Hf2SnTiO8 (space group Cmm2)
functional: DFT (r2SCAN)
remark: without LO-TO splitting
highest zone-center phonon frequency: 796 cm⁻¹

CuGaSi2O6 (space group R32)
functional: DFT (r2SCAN)
remark: without LO-TO splitting
highest zone-center phonon frequency: 868 cm⁻¹

AlN (aluminum nitride), shear strain of +2.25% between the [0001] and [11$\bar{2}$0] directions
functional: DFT (r2SCAN)
remark: without LO-TO splitting
highest zone-center phonon frequency: 740 cm⁻¹
measured: AlN (F-43m): highest zone-centre phonon = 646 cm⁻¹ (film, infrared spectroscopic ellipsometry)

CuAlCl4 (space group I-4)
functional: LDA+U
remark: without LO-TO splitting
highest zone-center phonon frequency: 477 cm⁻¹

Mg$_2$C$_3$ (magnesium sesquicarbide) (space group C2/m), +3% biaxial (100) strain at constant perpendicular cell length
functional: PET-MAD-S 1.6 (machine-learned potential)
remark: without LO-TO splitting
highest zone-center phonon frequency: 1698 cm⁻¹

CoNi (space group Pm$\bar{3}$m)
functional: DFT-PBEsol
remark: without LO-TO splitting
highest zone-center phonon frequency: 250 cm⁻¹

Rb2NaLiSe2 (space group P-4m2)
functional: SevenNet-l3i5 (machine-learned potential)
remark: without LO-TO splitting
highest zone-center phonon frequency: 253 cm⁻¹

ZrVI$_6$ (space group P$\bar{3}$1m), under 4 GPa
functional: rVV10
remark: not the ground state; without LO-TO splitting
highest zone-center phonon frequency: 231 cm⁻¹

ZnSc$_2$GeN$_4$ (space group I$\bar{4}$)
functional: hybrid DFT (HSE06)
remark: without LO-TO splitting
highest zone-center phonon frequency: 715 cm⁻¹

Ag$_4$SiGeTe$_6$ (space group Cm)
functional: DFT (r2SCAN)
remark: without LO-TO splitting
highest zone-center phonon frequency: 353 cm⁻¹

Na$_2$ScBiS$_4$ (space group P2/m)
functional: DFT (r2SCAN)
remark: without LO-TO splitting
highest zone-center phonon frequency: 291 cm⁻¹

Sc$_2$C (discandium carbide) (space group P$\bar{3}$m1), +1% biaxial (0001) strain at constant perpendicular cell length
functional: PET-OMat-S (machine-learned potential)
remark: without LO-TO splitting
highest zone-center phonon frequency: 436 cm⁻¹

CaCo$_2$Ge$_2$ (space group I4/mmm)
functional: DFT (r2SCAN)
remark: without LO-TO splitting
highest zone-center phonon frequency: 305 cm⁻¹

Sc$_4$TiVNi$_6$ (space group C2/m), at the lattice parameters of Sc$_4$TiVPd$_6$
functional: DFT (r2SCAN)
remark: without LO-TO splitting
highest zone-center phonon frequency: 259 cm⁻¹

InGa$_4$As$_2$P$_3$ (space group R3m)
functional: DFT (r2SCAN)
remark: without LO-TO splitting
highest zone-center phonon frequency: 378 cm⁻¹

La$_3$In$_2$ (space group Immm), -3.6% (010) biaxial strain
functional: PET-OMAD-S (machine-learned potential)
remark: without LO-TO splitting
highest zone-center phonon frequency: 157 cm⁻¹

RbMgBi (space group P4/nmm), -2.25% biaxial (110) strain at constant perpendicular cell length
functional: DFT (r2SCAN)
remark: without LO-TO splitting
highest zone-center phonon frequency: 252 cm⁻¹

2H-silver, shear strain of +0.75% between the [11$\bar{2}$0] and [0001] directions
functional: EAM (force field)
remark: without LO-TO splitting
highest zone-center phonon frequency: 172 cm⁻¹

MnPtNi$_2$ (space group P4/mmm)
functional: DFT-PBEsol
remark: without LO-TO splitting
highest zone-center phonon frequency: 266 cm⁻¹

Cs2CaH2F2 (space group I4/mmm), at 4 GPa
functional: PBE0+SOC
remark: without LO-TO splitting
highest zone-center phonon frequency: 1078 cm⁻¹

GeSi$_3$ (space group C2/m)
functional: DFT-PBEsol
remark: without LO-TO splitting
highest zone-center phonon frequency: 499 cm⁻¹
measured: Si0.75Ge0.25 (diamond-type random alloy, Fd-3m): highest zone-centre phonon = 502 cm⁻¹ (film, 300 K, Raman scattering)

HfZr$_2$PtS$_8$ (space group C2/m)
functional: SevenNet-0 (machine-learned potential)
remark: without LO-TO splitting
highest zone-center phonon frequency: 310 cm⁻¹

Pd3FeAg2 (space group P4/mmm)
functional: EAM (force field)
remark: doubtful: it relaxed to a cell whose proportions differ from the given one's by over 8%; without LO-TO splitting
highest zone-center phonon frequency: 239 cm⁻¹

Lu$_6$As$_2$PSb$_3$ (space group C2/m), at the lattice parameters of La$_6$As$_2$PSb$_3$
functional: DFT-PBEsol
remark: without LO-TO splitting
highest zone-center phonon frequency: 169 cm⁻¹

Ga$_3$AlN$_3$P (space group P3m1)
functional: DFT (r2SCAN)
remark: without LO-TO splitting
highest zone-center phonon frequency: 732 cm⁻¹

YCo$_2$P$_2$ (space group I4/mmm), -2.4% (100) biaxial strain
functional: hybrid DFT (HSE06)
remark: without LO-TO splitting
highest zone-center phonon frequency: 458 cm⁻¹

AsP (space group P$\bar{3}$m1)
functional: r²SCAN+D3(BJ)
remark: without LO-TO splitting
highest zone-center phonon frequency: 427 cm⁻¹

CaMg$_3$P$_2$N$_6$ (space group P1)
functional: DFT-PBEsol
remark: without LO-TO splitting
highest zone-center phonon frequency: 999 cm⁻¹

rhombohedral Mg2AuN (magnesium gold nitride) (space group R3m)
functional: PET-OMAD-S (machine-learned potential)
remark: without LO-TO splitting
highest zone-center phonon frequency: 515 cm⁻¹

Pt3Cu2 (space group P-3m1)
functional: DFT-PBEsol
remark: without LO-TO splitting
highest zone-center phonon frequency: 246 cm⁻¹

VSn$_2$S$_3$Se$_3$ (space group R3), +1.2% (0001) biaxial strain
functional: rVV10
remark: without LO-TO splitting
highest zone-center phonon frequency: 344 cm⁻¹

YSi$_2$NbO$_8$ (space group I$\bar{4}$)
functional: DFT-PBEsol
remark: without LO-TO splitting
highest zone-center phonon frequency: 854 cm⁻¹